Calculated properties

compound & space group & system & theory & remark & average volume per atom [Å³ per atom] & experiment \\
\hline
tetragonal FSSc & #129 & - & PBEsol & - & 13.4 & - \\
tetragonal PbSe$_2$ & #136 & - & PBEsol & - & 30.2 & - \\
ramsdellite TiO2 & Pnma & at 10 GPa & PBEsol+U & - & 10.5 & TiO2 (Pnma) at ambient pressure: volume 11.43 Å³/atom (diffraction) \\
monoclinic S$_5$SeSr$_6$ & #12 & under biaxial strain of +0.75% in the (001) plane & PBEsol & - & 27.3 & - \\
CuInS2 & P3m1 & - & LDA & - & 18.3 & CuInS2 (I-42d): volume 21.04 Å³/atom (diffraction) \\
AlBAs2 & P-4m2 & -3% biaxial strain in the (100) plane & r2SCAN & - & 17.3 & - \\
MgBePb2As4 & I-4 & - & rSCAN & - & 26.2 & - \\
triclinic Al$_2$Cd$_2$Se$_6$Zn & #1 & - & r2SCAN & - & 26.5 & - \\
orthorhombic AuLa$_2$ & #71 & - & r2SCAN & - & 32.6 & - \\
Zn3GaAlS6 & R3m & - & rVV10 & - & 20.1 & - \\
monoclinic AgMgO$_6$Se$_2$ & #12 & +1.2% uniaxial deformation along [100] & r2SCAN-L & - & 14.8 & - \\
rhombohedral CLa$_5$ & #166 & - & LDA & - & 29.1 & - \\
tetragonal Co$_2$Ni$_5$Pt & #139 & - & PET-OMat-S (machine-learned potential) & - & 11.5 & - \\
tetragonal AsCa$_2$PRb$_2$ & #99 & - & LDA & - & 31.4 & - \\
rhombohedral Si$_5$Sn$_3$ & #160 & at 2 GPa & rev-vdW-DF2 & - & 25.3 & - \\
orthorhombic Cu$_5$Pd$_3$ & #65 & +2.4% uniaxial deformation along [001] & SevenNet-0 (machine-learned potential) & doubtful: it relaxed to a cell whose proportions differ from the given one's by over 8% & 13.4 & - \\
tetragonal GaLaNPd & #129 & - & BEEF-vdW & - & 18.2 & - \\
monoclinic Ca$_2$O$_6$PtSn & #12 & - & PET-OMAD-S (machine-learned potential) & - & 11.7 & - \\
tetragonal Ag$_3$BaIn & #107 & - & r2SCAN+SOC & - & 26.2 & - \\
trigonal Al$_5$As$_5$GaSb & #156 & under biaxial strain of -3% in the (0001) plane & SevenNet-0 (machine-learned potential) & - & 23.6 & - \\
monoclinic NbTa$_4$W & #12 & under biaxial strain of +0.8% in the (010) plane & PBEsol & - & 17.4 & - \\
monoclinic MgPb$_2$Se$_4$Sn & #10 & - & SG4 & - & 25.7 & - \\
orthorhombic GeMnO$_3$ & #51 & - & rVV10 & not the ground state & 12.6 & GeMnO3 (Pbca): volume 12.20 Å³/atom (diffraction) \\
monoclinic As$_4$Ga$_3$In & #6 & - & MACE-MPA-0+D3(BJ) (machine-learned potential) & - & 24.4 & - \\
rhombohedral CdH$_6$Pt & #148 & - & r2SCAN & - & 9.4 & - \\
tetragonal Ag$_2$AuHf & #139 & - & HSE06 & - & 18.1 & - \\
orthorhombic BiGeNd & #63 & - & PBEsol & - & 26.0 & - \\
tetragonal Al$_2$NbRh & #123 & - & PET-OMAD-S (machine-learned potential) & - & 14.8 & - \\
Cd2SnSiP4 & I-4 & +2.4% biaxial strain in the (110) plane & PET-OMat-S (machine-learned potential) & - & 24.7 & - \\
triclinic Br$_2$Cl$_4$InTl & #1 & - & SCAN+rVV10 & - & 28.7 & - \\
Ni4TeS3 & Pm & - & r2SCAN+rVV10 & - & 17.1 & - \\
InAl4P3As2 & I-4m2 & - & r2SCAN & - & 22.4 & - \\